Calculated properties

According to HSEsol, the rubidium molybdenum sulfide Rb4MoS4 (space group P-43m) has a largest spin moment on one atom of 1.518 μB.

At the r2SCAN+rVV10 level, FeBr2 (space group C2/m) (on the lattice of MnBr2) shows a largest spin moment on one atom of 3.628 μB. In the lab, unstrained FeBr2 (CdI2-type, P-3m1) shows an ordered moment of 4.4 μB (for Fe).

According to HSEsol, Ba3Mn2O3S4 (space group P63) has a largest spin moment on one atom of 4.040 μB.

According to PBEsol, PrSCl (space group P4/nmm) ([110], [001] shear strain component = +3.6%) has a largest spin moment on one atom of 1.923 μB and a shear stress of 1.245 GPa.

At the HISS level, Cr2OTeBr2 (space group Pmmn) (under an applied pressure of 1 GPa) shows a largest spin moment on one atom of 3.154 μB.

According to HSE06, InMnOSe (space group P4/nmm) has a largest spin moment on one atom of 4.275 μB.

According to TM, Sm3S4 (space group I-43d) has a largest spin moment on one atom of 5.188 μB.

According to r2SCAN, cubic perovskite cesium manganese chloride (ε_biax = -1.5% in the (001) plane) has a largest spin moment on one atom of 4.338 μB.

At the HSE06 level, wurtzite manganese telluride (remark: not the ground state) shows a largest spin moment on one atom of 4.532 μB. Measurements on MnTe (NiAs type, P63/mmc) find an ordered moment of 5 μB (for Mn).

At the HSEsol level, nickel oxide (space group Fm-3m) (+1.6% biaxial strain parallel to (001), zero out-of-plane strain) (remark: not the ground state) shows a largest spin moment on one atom of 1.735 μB. Measurements on unstrained NiO (Fm-3m) find an ordered moment of 2 μB (for Ni, bulk).

According to r2SCAN, the barium cobalt oxide BaCoO2 (space group Cmme) (ε_biax = +1.5% in the (010) plane) has a largest spin moment on one atom of 2.502 μB.

At the LDA level, beta-oxygen (O) (ε_biax = -1% in the (0001) plane) shows a largest spin moment on one atom of 0.568 μB, an energy relative to the unstrained cell of 0.218 meV/atom and a mean in-plane stress, positive in tension of -0.259 GPa.

According to PBEsol+SOC, the scandium nickel tantalum oxide ScNi2TaO6 (space group R3) has a largest spin moment on one atom of 1.369 μB and a largest orbital moment on one atom, in size of 0.128 μB.

According to LMBJ, LaMnSbO6 (space group P312) has a largest spin moment on one atom of 2.546 μB.

At the HSE06 level, TiMoS2Te2 (space group P-6m2) (ε_biax = +2.25% in the (0001) plane) shows a largest spin moment on one atom of 0.071 μB.

At the r2SCAN level, the scandium vanadium tantalum oxide ScVTa2O8 (space group P2) (ε_biax = +1.5% in the (001) plane) shows a largest spin moment on one atom of 1.833 μB, an energy relative to the unstrained cell of 4.958 meV/atom and a mean in-plane stress, positive in tension of 4.892 GPa.

According to LDA, the U-Pt compound UPt (space group Cmcm) (ε_biax = +3.6% in the (001) plane) (remark: doubtful: a label or description may not fit the structure that was computed) has a largest spin moment on one atom of 0.303 μB.

At the vdW-DF2 level, cesium vanadium trichloride (space group P63/mmc) (ε_biax = +1.5% in the (0001) plane) (remark: doubtful: the run may have ended in a false, metastable or unconverged electronic or spin state) shows a largest spin moment on one atom of 2.110 μB. When unstrained CsVCl3 (P63/mmc) is measured, the ordered moment is 1.97 μB (for V, neutron diffraction).

At the HSE06 level, EuAgSF (space group P4/nmm) shows a largest spin moment on one atom of 6.706 μB.

According to r2SCAN, the yttrium manganese sulfide Y2MnS4 (space group Cmc21) (magnetic ordering: ferromagnetic) has a largest spin moment on one atom of 4.378 μB.

At the r2SCANh level, MnAlBSnO6 (space group R3) (cell parameters taken from HgAlBSnO6) shows a largest spin moment on one atom of 4.573 μB.

At the HSE06 level, the rubidium uranium bromide Rb2UBr6 (space group Fm-3m) shows a largest spin moment on one atom of 1.958 μB.

At the HSE06 level, the yttrium molybdenum sulfide Y3MoS6 (space group R-3) (remark: not the ground state) shows a largest spin moment on one atom of 2.377 μB.

According to r2SCAN, the Mn-Pt-Co compound MnPt2Co3 (space group C2/m) has a largest spin moment on one atom of 3.807 μB.

According to HSE06, the lithium indium nickel fluoride Li2InNiF8 (space group Cmmm) has a largest spin moment on one atom of 0.904 μB.

According to r2SCAN, CaTiF5 (space group C2/m) (on the lattice of CaCrF5) has a largest spin moment on one atom of 0.882 μB.

At the r2SCAN level, the nickel zirconium oxide NiZrO3 (space group R-3) shows a largest spin moment on one atom of 1.672 μB.

At the r2SCAN-L level, TiVO4 (space group Pmc21) shows a largest spin moment on one atom of 0.998 μB.

At the rMS-RPBEl level, manganese carbodiimide (space group P63/mmc) (remark: not the ground state) shows a largest spin moment on one atom of 4.524 μB.

According to HSE06, Sr2VGeO6 (space group Fm-3m) has a largest spin moment on one atom of 1.109 μB.

According to r2SCAN, BaTi2AlO6 (space group Cm) (-2% uniaxial strain along [001]) has a largest spin moment on one atom of 0.747 μB, an energy relative to the unstrained cell of 4.749 meV/atom and a uniaxial stress, positive in tension of -6.528 GPa.

At the r2SCAN+rVV10 level, NaCrHfTe4 (space group Cm) (spins alternating (001) planes) shows a largest spin moment on one atom of 3.310 μB.